First-principles data

Compound & Space group & Case & Method & Result & experiment \\
\hline
Al$_{2}$CaS$_{4}$ & I$\bar{4}$, No. 82 & - & DFT (PBEsol) & calculated lowest direct band-gap energy E$_{dir}$ 3.853 eV & Al2CaS4 (Fddd): band gap 4.83 eV (single crystal, 13 K, optical absorption) \\
cubic SnMg$_{2}$ & - & at 1 gigapascals & r2SCAN meta-GGA & frequency of the lowest Γ-point optical mode (negative values denote imaginary frequencies) 200.8 cm^-1 & - \\